Computed values

| formula | space group | case | method | remark | result | lab value |
|---|---|---|---|---|---|---|
| L12 Pt3Sn | Pm-3m | at 4 GPa | DFT-r2SCAN | - | lattice constant a 4.007 Å; density 18.18 g/cm³; mean distance to the nearest neighbour 2.833 Å; shortest distance from Pt to its first shell of neighbours 2.833 Å; longest distance from Pt to its first shell of neighbours 2.833 Å; change in volume -1.696 % | Pt3Sn (ordered Cu3Au type, Pm-3m) at ambient pressure: a = 3.993 Å |
| Ti2YScO6 | P3m1 | - | MACE-MPA-0 (machine-learned potential) | - | lowest optical phonon at the zone centre (negative if imaginary) 98.05 cm⁻¹ | - |
| TiTeO4 | Cmmm | on the lattice of HfTeO4 | DFT-PBE | doubtful | hole mass (harmonic mean over directions) 1.824 m_e | - |
| TiPd | R-3m | - | AM05 | doubtful | density of states within about 0.2 eV of the Fermi level 1.267 states/eV per atom | - |
| MnZnO3 | R32 | -3% biaxial strain in the (0001) plane | DFT (LDA) | doubtful | hole mass (harmonic mean over directions) 3.556 m_e | - |
| Pb3Zr2O7 | I4/mmm | at 12 GPa | DFT-PBE | - | electron effective mass 0.38 m_e | - |
| Sr2ZrSnO6 | I4/m | - | DFT (LDA) | - | lowest optical phonon at the zone centre (negative if imaginary) -73.91 cm⁻¹ | - |
| La2TiInO6 | P4/mmm | - | DFT-PBEsol | - | formation energy -2.78 eV/atom | - |
| Li4Nb3Mn3Te2O16 | Cm | +2.4% uniaxial strain along [010] | PET-OMat-S (machine-learned potential) | not the ground state | energy relative to the unstrained cell 3.027 meV/atom; uniaxial stress, positive in tension 3.123 GPa | - |
| GaAlN2 | R3m | - | GLLB-SC | - | theoretical band gap 4.36 eV | - |
| dhcp Al | P63/mmc | - | DFT (LDA) | - | density of states within about 0.2 eV of the Fermi level 0.395 states/eV per atom | - |
| ThFe2 | Fd-3m | at 3 GPa | DFT-PBEsol | - | density of states within about 0.2 eV of the Fermi level 1.380 states/eV per atom; spin polarisation near the Fermi level -50.51 %; largest spin moment on one atom 1.568 μB | - |
| ScSb3Se4Te2 | R3m | - | PBE+D3(BJ) | - | hole mass (harmonic mean over directions) 0.309 m_e | - |
| K2MnV2O7 | P-421m | - | PBE+U | - | largest spin moment on one atom 4.550 μB | - |
| ilmenite-type ZnTiO3 | R-3 | - | DFT-PBE | - | volume 10.7 Å³/atom | - |
| ZrAs | Fm-3m | - | PET-OMat-S (machine-learned potential) | - | energy relative to the P63/mmc structure 61.79 meV/atom | - |
| HfSSe | P2/m | +1% uniaxial strain along [001] | PET-OMat-S+D3(BJ) (machine-learned potential) | - | lowest optical phonon at the zone centre (negative if imaginary) 60.53 cm⁻¹ | - |
| Ta3N5 | Imm2 | -1.5% biaxial strain in the (001) plane | PET-OMAD-S+D3(BJ) (machine-learned potential) | - | volume 10.9 Å³/atom | unstrained Ta3N5 (Cmcm): volume 12.73 Å³/atom (diffraction) |
| GaAl2As2Bi | P3m1 | - | DFT (LDA) | without LO-TO splitting | highest zone-center phonon 366 cm-1 | - |
| La2PbZrO6 | R-3 | - | PBE+U | - | lowest optical phonon at the zone centre (negative if imaginary) 72.24 cm⁻¹ | - |
| TiSnO4 | R-3m | - | CHGNet 0.3.0 (machine-learned potential) | - | volume 10.4 Å³/atom | - |
| KCuH2O2 | C2 | - | DFT (LDA) | - | theoretical smallest direct gap 2.675 eV | - |
| AgInTe2 | R3m | +1.6% biaxial strain in the (11-20) plane | PET-MAD-S 1.6 (machine-learned potential) | - | volume 34.7 Å³/atom | unstrained AgInTe2 (I-42d): volume 33.02 Å³/atom (diffraction) |
| Pb5STe4 | I4/mmm | - | PET-MAD-S 1.6 (machine-learned potential) | - | formation energy -0.53 eV/atom | - |